According to PBE, Ba₂Mn₂Sb₃Bi (Immm, No. 71) (ε_biax = +3% in the (001) plane) has a calculated band gap of 0.00 eV. According to MS2, PdPt₃SiGe₃ (Pm, No. 6) has a density of states within about 0.2 eV of the Fermi level of 0.274 states/eV per atom. At the Tersoff (force field) level, SiGe (P3m1) shows a volume of 21.3 Å³ per atom. According to PBE, Ba₂TiTaO₆ (P4/mmm, No. 123) (ε_biax = -2% in the (001) plane) has a density of states within about 0.2 eV of the Fermi level of 0.226 states/eV per atom, an energy relative to the unstrained cell of 12.72 meV/atom and a mean in-plane stress, positive in tension of -7.807 GPa. At the PBEsol level, CrNbO₄ (I4̄m2, No. 119) (ε_biax = -0.5% in the (110) plane) shows a net magnetic moment of 0.49 μB per atom. According to HSE06, PbSrSn₂O₆ (P6̄m2, No. 187) has a calculated band gap of 3.96 eV. At the LDA level, FeSb₂ (I4/mcm, No. 140) (remark: not the ground state; doubtful: it includes the strain energy of another functional's geometry) shows a formation energy of 0.21 eV per atom. Experiment gives FeSb2 (Pnnm) a formation enthalpy of -15.1 kJ/mol (298 K). At the TPSS level, ordered Hf₀.₅Zr₀.₅ (Pm3̄m, No. 221) (at a pressure of 3 GPa) (remark: doubtful: it includes the strain energy of another functional's geometry) shows an enthalpy relative to the P-6m2 structure of 127.3 meV/atom. At the MACE-MPA-0 (machine-learned potential) level, Ti2WNiSi4 (Pm) (-1% biaxial strain in the (100) plane) shows a volume of 13.7 Å³ per atom. According to PBEsol, Ga4PBi2Sb (I-42m) (at 1 GPa) has a volume of 27.0 Å³ per atom. According to PBE, SiC (R3̄m, No. 166) has a volume of 11.1 Å³ per atom. In the lab, SiC (R3m) shows a volume of 10.35 Å³/atom (diffraction). According to r2SCAN, YAgTi2O6 (Pmn21) (remark: doubtful) has a mean electron effective mass of 1.70 electron masses.